At the DFT-r2SCAN level, neutral oxygen in an interstitial position (Oᵢ) in Hf₄C₃N in Pm3̄m (32-atom cell) shows a N(E) within ~0.4 eV of EF of 0.151 states/eV per atom. According to PET-OMat-S (machine-learned potential), Ni₆Cu₂AgIn₃ intermetallic in P6̄m2 has a volume of 16.0 A^3/atom. According to DFT-PBEsol, ZrCuSi₂ (zirconium copper silicide) in P4/nmm has a theoretical energy band gap of 0.00 eV. According to DFT-PBE, LiCuPb in P63/mmc has a volume of 18.8 A^3/atom. At the DFT-PBEsol level, Cs2SiAsP in Ima2 shows a volume of 33.5 A^3/atom. Experimentally, MgCl2 (R-3m) has a formation enthalpy of -641.7 kJ/mol (298 K, reviewed thermochemical data). At the PBE+D3(BJ) level, alpha-MgCl2 in R-3m shows a formation enthalpy of -2.01 eV atom⁻¹. At the DFT-PBEsol level, a neutral tantalum-site vacancy (VTa) in Li₂TaNbO₆ (lithium tantalum niobium oxide) in R3 (40-atom cell, from the pure elements) (remark: doubtful: it includes the strain energy of another functional's geometry) shows an energy of formation of 17.90 eV. In experiments on bulk ZnSe (zincblende, F-43m), the band gap is 2.7 eV (298 K). According to DFT-PBE, the (110) surface plane of zinc-blende ZnSe (17.9 Å film) has a theoretical direct band gap of 1.694 eV. In the lab, NbC (Fm-3m) shows a band gap of 0 eV (a metal, no gap). According to WC, NbC in F-43m has a theoretical energy band gap of 0.00 eV. According to DFT-r2SCAN, a nanosheet of Janus PtSSe in P3m1 (1 layer) (remark: doubtful) has a CBM depth below vacuum of 4.89 eV. At the DFT-PBEsol level, the (001) surface plane of B1 cadmium sulfide (10.8 Å film) shows a surface energy of 0.37 J m⁻². At the DFT-PBE level, the (100) surface of Ti3TaNi2Al6 in P2/m (20.2 Å film) (remark: doubtful: it includes the strain energy of another functional's geometry) shows a surface energy of 1.60 J m⁻². According to DFT-PBE, a film, in (100) orientation, of HfTi₂ intermetallic (about 7 Å thick ({111} on the underlying cubic axes)) has a work function φ of 4.47 eV. At the PBE+D3(BJ) level, BiSbTe2 in P3m1 shows a unit-cell parameter a of 4.296 Å and a length of lattice vector c of 24.68 Å. According to r²SCAN+rVV10, the (112̄0) surface plane of Ca₂SbCl in P3m1 (11.4 Å film) has a theoretical direct band gap of 1.540 eV. At the DFT-PBE level, a (110) film of Al (about 10 Å thick) shows a work function φ of 3.97 eV.